optB88-vdW run on MnPbSeTe (space group P4mm) (remark: not the ground state) finished: magnetic moment = 1.25 μB/atom
r2SCAN run on PdNbSi (space group P-62m, No. 189) finished: calculated band gap = 0.00 eV
r2SCAN+D3(BJ) run on AgNa2AsS4 (space group I-4, No. 82) (remark: without LO-TO splitting) finished: highest zone-center phonon = 405 cm-1
PBEsol run on PbPd2Mn (space group Fm-3m, No. 225) finished: density of states within about 0.2 eV of the Fermi level = 0.488 states/eV per atom, mean Fermi velocity = 6.188 10⁵ m/s, spin polarisation near the Fermi level = -8.58 %, largest spin moment on one atom = 4.026 μB
r2SCAN run on Ta3Au2 (space group I4/mmm) finished: lattice constant a = 3.381 Å, lattice constant c = 15.35 Å, density = 17.73 g/cm³, mean distance to the nearest neighbour = 2.828 Å, mean distance from Au to its 14 nearest neighbours = 3.024 Å
HSE06+D3(BJ) run on Ti2CCl2 (space group P-3m1, No. 164) finished: formation energy = -1.58 eV/atom
r2SCAN run on AuLiCs2F6 (space group I4/mmm, No. 139) finished: lowest optical phonon at the zone centre (negative if imaginary) = 56.92 cm⁻¹, mean electronic relative permittivity = 2.571, long-wavelength refractive index (mean over directions) = 1.603, birefringence (extraordinary less ordinary index) = -0.112
r2SCAN run on SrGa3 (space group R-3m) finished: resistivity times mean free path, ρλ (in the basal plane) = 17.80 10⁻¹⁶ Ω m², resistivity times mean free path, ρλ (along c) = 21.28 10⁻¹⁶ Ω m²
AM05 run on Pt2RhGe2 (space group P-3m1, No. 164) finished: formation energy = -0.30 eV/atom
AM05 run on Mo3Ti (space group P4/mmm, No. 123) finished: density of states within about 0.2 eV of the Fermi level = 0.757 states/eV per atom, mean Fermi velocity = 5.742 10⁵ m/s, energy relative to the Immm structure = 35.05 meV/atom
r2SCAN+D3(BJ) run on fcc Ir (space group Fm-3m), -2.25% uniaxial strain along [111] finished: resistivity times mean free path, ρλ (in the basal plane) = 3.630 10⁻¹⁶ Ω m², resistivity times mean free path, ρλ (along c) = 3.829 10⁻¹⁶ Ω m², energy relative to the unstrained cell = 15.51 meV/atom, uniaxial stress, positive in tension = -16.10 GPa
r2SCAN run on wurtzite ZnS, under 6 GPa finished: change in volume = -6.328 %
MACE-MPA-0 (machine-learned potential) run on ZrRuNiGa (space group F-43m) finished: shear modulus (Hill average) = 38.07 GPa, Young's modulus (Hill average) = 106.4 GPa, elastic constant C11 = 191.9 GPa, elastic constant C12 = 163.8 GPa, elastic constant C44 = 72.25 GPa, Poisson's ratio (Hill average) = 0.398
LDA run on ZnTe (space group P6422, No. 181), +0.75% uniaxial strain parallel to [0001] finished: calculated smallest direct gap = 0.637 eV [observed: unstrained ZnTe (F-43m): band gap = 2.26 eV]
LDA run on InCsC2S6 (space group R-3, No. 148) finished: electron effective mass = 0.66 m_e
evGW0@r2SCAN run on Zn3MgSe4 (space group P3m1, No. 156), lattice parameters set to MgZn3S4 values finished: calculated smallest direct gap = 3.731 eV